First-principles data

Calculations on bismuth thallium fluoride (BiTlF₆) [R3̄, No. 148] ((101̄0) biaxial strain, ε = +1.2%) with HSE06 yield a calculated band gap of 3.56 eV.

With HSE06, we obtain for iron gallium germanide (Fe₂GaGe) [Fm3̄m, No. 225] an elastic constant C44 of 99.68 GPa, a Poisson's ratio (Hill average) of 0.285, a longitudinal speed of sound in a polycrystal of 6.300 km/s, a transverse speed of sound in a polycrystal of 3.451 km/s and an elastic Debye temperature of 509.9 K.

With PBEsol, we obtain for 10H-carborundum [P3m1, No. 156] (+1% strain along [0001], no Poisson relaxation) a calculated smallest direct gap of 3.001 eV. Experimentally, unstrained SiC (cubic, F-43m) has a smallest direct gap of 6.0 eV (300 K).

Calculations on Cd₂OSe [Pnma, No. 62] (using the Cd₂OS cell parameters) with LDA yield a calculated band gap of 0.00 eV.

With r2SCAN, we obtain for gallium aluminum nitride (GaAl₂N₃) [P3̄m1, No. 164] a calculated smallest direct gap of 4.768 eV. Measurements on GaAl2N3 (alloy, P63mc) find a band gap of 4.87 eV (film, optical transmittance and reflectance).

With SevenNet-l3i5 (machine-learned potential), we obtain for Cd4MgS5 [I-4m2] a bulk modulus of 52 GPa.

With PBEsol, we obtain for intermetallic CoMo₃ [Immm, No. 71] (+1% strain along [001], no Poisson relaxation) a density of states within about 0.2 eV of the Fermi level of 1.069 states/eV per atom, a mean Fermi velocity of 3.452 10⁵ m/s, a spin polarisation near the Fermi level of -21.74 %, a largest spin moment on one atom of 1.143 μB, an energy relative to the unstrained cell of 1.507 meV/atom and a uniaxial stress, positive in tension of 3.413 GPa.

Calculations on BrCl₂Cu₂HgI [P1, No. 1] ((001) biaxial strain, ε = -0.8%) with GFN1-xTB (tight binding) (remark: without LO-TO splitting) yield a highest zone-center phonon frequency of 245 cm⁻¹.

With r2SCAN, we obtain for K2AuAgS2 [C2/m] a volume of 30.8 Å³ per atom.

With PBEsol, we obtain for calcium tantalum oxide (Ca₃Ta₂O₈) [R3̄m, No. 166] a formation energy of -2.98 eV per atom.

Calculations on lithium thallium gallium sulfide (Li₂TlGaS₄) [I4̄, No. 82] with HISS yield a calculated band gap of 3.26 eV.

Calculations on Hf2InAl [I-4m2] with HSE06 (remark: doubtful: it includes the strain energy of another functional's geometry) yield a formation energy of -0.30 eV per atom.

With HSE06, we obtain for TiNb2WN4 [P3m1] a lowest optical phonon at the zone centre (negative if imaginary) of 117.8 cm⁻¹.

With EAM (force field), we obtain for intermetallic TiMg₂ [P6/mmm, No. 191] a volume of 20.3 Å³ per atom.

Calculations on platinum zinc antimonide (Pt₃Zn₂Sb) [P3̄m1, No. 164] with HSE06 (remark: doubtful: it relaxed to a cell whose proportions differ from the given one's by over 8%) yield a volume of 16.0 Å³ per atom.

With HISS, we obtain for intermetallic Pt₂AuIn [P4/mmm, No. 123] a volume of 16.5 Å³ per atom.

Calculations on nickel indium telluride (Ni₅InTe) [P4/mmm, No. 123] with MACE-MPA-0 (machine-learned potential) yield a bulk modulus of 139 GPa.

With r2SCAN, we obtain for Hf₃SSe₅ [P3m1, No. 156] (pressure: 2 GPa) a calculated band gap of 0.65 eV.

Calculations on niobium ruthenium aluminum nitride (Nb₄RuAlN₂) [P6̄m2, No. 187] with r2SCAN yield a density of 7.844 g/cm³, a mean distance to the nearest neighbour of 2.323 Å, a lattice constant a of 3.067 Å, a lattice constant c of 13.72 Å and a mean distance from the Nb site to its 3 nearest neighbours of 2.161 Å.

Calculations on Ag₃NaSe₄Si [P4̄3m, No. 215] (using the NaAg₃TiSe₄ cell parameters) with HISS yield a calculated smallest direct gap of 1.698 eV.

With r2SCAN, we obtain for titanium tungsten nitride (TiW₂N₃) [Cm, No. 8] a density of states within about 0.2 eV of the Fermi level of 0.316 states/eV per atom, a Drude plasma energy (mean over directions) of 4.225 eV and a resistivity times mean free path, ρλ (mean over directions) of 13.42 10⁻¹⁶ Ω m².

With HSEsol, we obtain for AgCuSn [I4mm] a density of states within about 0.2 eV of the Fermi level of 0.232 states/eV per atom.

With r2SCAN+rVV10, we obtain for zinc indium tin oxide (ZnIn₂SnO₆) [R3, No. 146] a formation energy of -1.84 eV per atom.

Calculations on intermetallic Zr₃FeZn₂ [P4/mmm, No. 123] with PET-OMat-S (machine-learned potential) yield a volume of 17.8 Å³ per atom.